Calculated properties

According to evGW0@r2SCAN, CO2 (space group Pbcn) (at 4.5 GPa) has a calculated band gap of 10.94 eV.

At the HSE06 level, Nb$_7$Mo (space group P4/mmm, no. 123) shows a calculated band gap of 0.00 eV.

According to OFR2, V$_2$CoNi$_2$Si$_4$ (space group P3m1, no. 156) has a calculated band gap of 0.00 eV.

According to vdW-DF3-opt2, Sn5Pb4Si3 (space group P3m1) (at 2 GPa) has a calculated band gap of 0.00 eV.

According to HSE06, In7GaP5Sb3 (space group R3m) (on the lattice of In7GaAs5Sb3) has a calculated band gap of 0.00 eV.

According to r²SCAN, Co$_3$PtCu (space group R3m, no. 160) (10 GPa) has a calculated band gap of 0.00 eV.

According to r2SCANh, Na$_2$PbF$_2$I$_4$ (space group I4/mmm, no. 139) has a calculated band gap of 1.06 eV.

According to HSE06, Al4ZrGeO10 (space group Amm2) has a calculated band gap of 5.85 eV.

At the evGW0@r2SCAN level, C2H8N2 (space group P21/c) (at 2 GPa) shows a calculated band gap of 7.48 eV.

At the LDA level, Na2LiNiH6 (space group Fm-3m) (at 9 GPa) shows a calculated band gap of 0.00 eV.

According to HSE06, LiMgLa$_2$Ru$_2$Si$_4$ (space group C222, no. 21) ((001) in-plane biaxial strain of +1.5%) has a calculated band gap of 0.00 eV.

At the TASK level, ZrSe3 (space group P21/m) shows a calculated band gap of 1.03 eV. As measured, it has an optical gap of 1.2 eV (ZrSe3 type, optical absorption).

At the r2SCAN+rVV10 level, MoWCoNi$_2$Si$_4$ (space group C2, no. 5) (ordered C2 structure with 100% unlike-atom pairs) shows a calculated band gap of 0.00 eV.

At the HSE06 level, Hf$_3$Si (space group Pmmn, no. 59) shows a calculated band gap of 0.00 eV.

According to HSE06, Li$_3$Mg (space group Fm-3m, no. 225) has a calculated band gap of 0.00 eV.

At the PBEsol level, In4GaN5 (space group I-4) (-1.2% biaxial strain in the (001) plane) shows a calculated band gap of 0.00 eV. In experiments on Ga0.2In0.8N (alloy, P63mc), the band gap is 0.98 eV (film, 10 K, photoluminescence).

According to HSE06, chromium(III) telluride (space group R-3, no. 148) (using the Ti$_2$Te$_3$ cell parameters) has a calculated band gap of 0.00 eV.

At the DD-RSH-CAM level, Zn2MoO4 (space group C2/c) (remark: doubtful: the cell may not be fully relaxed) shows a calculated band gap of 1.11 eV.

At the HSE06 level, Pd$_2$PtAl$_2$ (space group C2, no. 5) shows a calculated band gap of 0.00 eV.

According to evGW0@r2SCAN, InAlAs$_2$ (space group P3m1, no. 156) ((11-20) in-plane biaxial strain of -3%) has a calculated band gap of 1.41 eV.

At the PBEsol level, LaFeAl$_2$O$_6$ (space group P4/mmm, no. 123) (remark: not the ground state) shows a calculated band gap of 0.00 eV.

According to HSE06, Ni3RhPt2 (space group P3m1) has a calculated band gap of 0.00 eV.

At the HSE06 level, Cs$_4$CdZnGe$_2$ (space group C2/m, no. 12) ((001) in-plane biaxial strain of -3%) shows a calculated band gap of 0.91 eV.

According to HSE06, ZrAgGe (space group I4/mmm, no. 139) (using the ZrCuGe cell parameters) has a calculated band gap of 0.00 eV.